WCoNi2Si8 (space group P4mm) by PET-OMat-S (machine-learned potential) -> enthalpy of formation -0.26 eV per atom
CuAu-ordered AlGaN2, +3% uniaxial strain along [001] by PBE -> static k value 9.8
rocksalt ScS by PBE -> density of electronic states g(E) within roughly 0.2 eV on either side of the Fermi level 0.543 states/eV per atom, average Fermi velocity 7.135 10⁵ m/s
NbNiAl2 (space group I-4m2), +4.5% shear strain between [110] and [001] by PBEsol -> density of electronic states g(E) within roughly 0.2 eV on either side of the Fermi level 0.835 states/eV per atom, average Fermi velocity 2.911 10⁵ m/s, strain-induced change in total energy 4.282 meV/atom, shear stress σ_s 2.192 GPa
Ga2AsSb (space group P-4m2, #115), on the lattice of In2AsSb by MACE-MPA-0 (machine-learned potential) (remark: without LO-TO splitting) -> highest Γ-point phonon frequency 177 cm⁻¹
Mo2S2SeTe (space group P3m1, #156), -1% biaxial strain in the (0001) plane by GW (G0W0 from PBE) -> calculated minimum direct band gap 1.624 eV
α-GeS by r²SCAN -> calculated minimum direct band gap 1.551 eV; vs experimental value: smallest direct gap 1.7 eV (single crystal, 20 K, photoreflectance)
Al2O3 (space group R3m), -3% biaxial strain in the (0001) plane by r²SCAN (remark: without LO-TO splitting) -> highest Γ-point phonon frequency 1008 cm⁻¹; vs experimental value: unstrained Al2O3 (corundum, R-3c): highest zone-centre phonon 751 cm⁻¹ (ceramic, Raman backscattering)
CdMg5O6 (space group C2/m, #12), +0.75% biaxial strain in the (001) plane by PBEsol -> maximum first-shell Cd–neighbour separation r_max 2.290 Å, strain perpendicular to the (001) plane -0.389 %
Nb3TaN4 (space group C2/m, #12), at 5 GPa by r²SCAN -> maximum first-shell Nb–neighbour separation r_max 2.344 Å, ΔV/V -1.535 %
VTaP2 (space group C2, #5), +1% biaxial strain in the (001) plane, other dimensions held by PBEsol -> calculated band gap E_g 0.00 eV
Al2InP3 (space group P3m1, #156), at 2 GPa by PBE -> ΔV/V -2.528 %
RbC8 (space group P6/mmm, #191), +1.5% biaxial strain in the (0001) plane by CHGNet 0.3.0 (machine-learned potential) (remark: doubtful: it relaxed to a cell whose proportions differ from the given one's by over 8%) -> average volume per atom 15.5 A^3/atom
Ni5Pt4Fe2Mn (space group P4mm, #99) by r²SCAN -> calculated band gap E_g 0.00 eV
Al2In3BN6 (space group P31m, #157) by PET-OMat-S (machine-learned potential) -> VRH shear modulus G 79.10 GPa, Young's modulus E in the Hill approximation 203.7 GPa, C11 252.4 GPa, C12 116.2 GPa, C13 82.54 GPa, C33 380.0 GPa
TiZrPb2O6 (space group P4mm, #99), +1.5% uniaxial strain along [100] by PET-OMAD-S+D3(BJ) (machine-learned potential) -> strain-induced change in total energy 1.520 meV/atom, uniaxial stress (tension positive) 2.555 GPa
CrTi4Sr5O15 (space group Cmmm, #65) by PBE+U -> largest single-site spin moment (m_max) 2.370 Bohr magnetons
Pb2Cu5Ag (space group Amm2, #38) by SevenNet-l3i5 (machine-learned potential) -> min. optical phonon freq. at Γ (imag. as negative) 48.17 cm⁻¹
Ti3C2 MXene (space group P6_3/mmc, #194), at 2 GPa by PBEsol -> average volume per atom 11.8 A^3/atom
Si2Ge5C (space group P3m1, #156) by MACE-MPA-0 (machine-learned potential) -> enthalpy of formation 0.28 eV per atom
WMoSe4 (space group P-6m2, #187) by PBE+D3(BJ) -> volumetric mass density 8.325 g/cm3, mean distance to the closest neighbouring atom 2.532 Å, lattice constant a 3.279 Å, c-axis lattice parameter 12.76 Å, ⟨d_NN⟩ (W site, 6-fold coordination) 2.536 Å
GaInS2 (space group P-6m2, #187), -3% uniaxial strain along [0001] by LDA -> calculated band gap E_g 0.60 eV
ZrSiO4 (space group Cmmm, #65) by LDA -> average volume per atom 10.1 A^3/atom; vs experimental value: ZrSiO4 (I41/amd): volume 10.91 Å³/atom (diffraction)
ThSbTe (space group P4/nmm, #129) by r²SCAN -> lattice constant a 4.450 Å, c-axis lattice parameter 9.175 Å, volumetric mass density 8.802 g/cm3, mean distance to the closest neighbouring atom 3.242 Å, minimum first-shell distance around Te 3.297 Å, maximum first-shell Te–neighbour separation r_max 3.365 Å
NiPt2IrGe2 (space group P-4m2, #115) by PBEsol -> density of electronic states g(E) within roughly 0.2 eV on either side of the Fermi level 0.385 states/eV per atom
W2MnB2 (space group P4/mbm) by r²SCAN (remark: doubtful: it includes the strain energy of another functional's geometry) -> enthalpy of formation -0.41 eV per atom
CuSn3O4 (space group P4mm, #99), -2.4% biaxial strain in the (100) plane, other dimensions held by PBE+D3(BJ) -> density of electronic states g(E) within roughly 0.2 eV on either side of the Fermi level 0.214 states/eV per atom, spin polarisation in the vicinity of the Fermi level -2.90 %, largest single-site spin moment (m_max) 0.450 Bohr magnetons, strain-induced change in total energy 8.018 meV/atom, average of the two in-plane principal stresses (tension taken as positive) -3.027 GPa
Na2Li2TeSe (space group R3m) by LDA -> reciprocal of the direction-averaged inverse hole effective mass 0.592 m_e, VRH shear modulus G 12.94 GPa, Young's modulus E in the Hill approximation 33.75 GPa, C11 44.01 GPa, C12 20.97 GPa
Co6MoW (space group P-6m2, #187), at 5 GPa by PET-OMat-S (machine-learned potential) -> average volume per atom 11.3 A^3/atom
ZnPbSeTe (space group P3m1, #156) by PBE -> C44 -15.53 GPa
W2SSe3, freestanding sheet by r²SCAN -> reciprocal of the direction-averaged inverse hole effective mass 0.418 m_e
Nb4CN3 (space group Pmmm, #47) by SevenNet-0 (machine-learned potential) -> min. optical phonon freq. at Γ (imag. as negative) -127.9 cm⁻¹